formula & symmetry & case & functional & remark & cell volume per atom [Å³ per atom] & experimental value \\
\hline
trigonal Hg1 Mg2 S2 Te1 & P3m1 & - & GGA-PBEsol & - & 27 & - \\
hexagonal Au2 Ba1 & P6/mmm & - & LAK & - & 31 & volume 27.44 Å³/atom (diffraction) \\
trigonal Al2 Mg2 Se5 & P-3m1 & at a pressure of 1 GPa & r²SCAN+D3(BJ) & - & 22 & - \\
K2PbCl4 & C2/m & - & GGA-PBEsol & - & 30 & - \\
trigonal O1 Ti6 & P-31m & - & r²SCAN & - & 15 & volume 15.43 Å³/atom (diffraction) \\
Ti3Nb3Pb2 & R32 & - & GGA-PBEsol & - & 18 & - \\
tetragonal B1 In2 La1 Mn2 & P4/mmm & - & GGA-PBEsol & - & 17 & - \\
tetragonal Cs2 F5 Nb1 O1 Rb1 & I4mm & +1% isotropic strain within the (100) plane & SevenNet-0 (machine-learned potential) & - & 22 & - \\
trigonal Cd1 Mg1 O4 Zn2 & P3m1 & - & GGA-PBEsol & - & 13 & - \\
orthorhombic Ga2 Hf5 O2 Zr1 & Amm2 & - & r²SCAN & - & 16 & - \\
rhombohedral C$_{3}$H$_{12}$AlN & R3m & - & HSE06+D3 & - & 9 & - \\
tetragonal Br2 Cl4 Cs1 Ir1 Rb1 & I-4m2 & - & r²SCAN & - & 30 & - \\
tetragonal Au5 Zn3 & P4/mmm & at a pressure of 20 GPa & HISS & - & 14 & - \\
tetragonal Al1 Co1 Ni5 & I4mm & - & EAM (force field) & - & 12 & - \\
monoclinic C$_{28}$H$_{16}$N$_{2}$ & C2/c & at a pressure of 3 GPa & PET-MAD-S 1.6+D3(BJ) (machine-learned potential) & - & 9 & C28H16N2 (C2/c) at ambient pressure: volume 10.38 Å³/atom (190 K, diffraction) \\
hexagonal Co7 Mo1 & P-6m2 & - & r²SCAN & doubtful & 11 & - \\
tetragonal Cu1 Ga3 & P4$_{2}$/mnm & - & GGA-PBEsol & - & 17 & - \\
orthorhombic C4 Ge2 Pb3 Sn3 & Pmm2 & - & PET-MAD-S 1.6 (machine-learned potential) & - & 21 & - \\
rhombohedral Cd2 Pb3 Se5 & R-3m & - & MACE-MPA-0 (machine-learned potential) & - & 27 & - \\
tetragonal Ba2 Ge1 Pt4 Sb3 & P-4m2 & +1.6% isotropic strain within the (110) plane & MACE-MPA-0 (machine-learned potential) & - & 24 & - \\
cubic Ni3 Ti5 & Im-3m & - & HSE12s & - & 14 & - \\
tetragonal N1 Nb1 Ti1 & P4/nmm & - & optB86b-vdW & - & 13 & - \\
tetragonal Pd1 Pt1 Sn4 & P4/mmm & - & PET-OMat-S (machine-learned potential) & - & 23 & - \\
monoclinic Ba1 Fe1 N1 O5 & Cm & - & PBE+U & - & 17 & - \\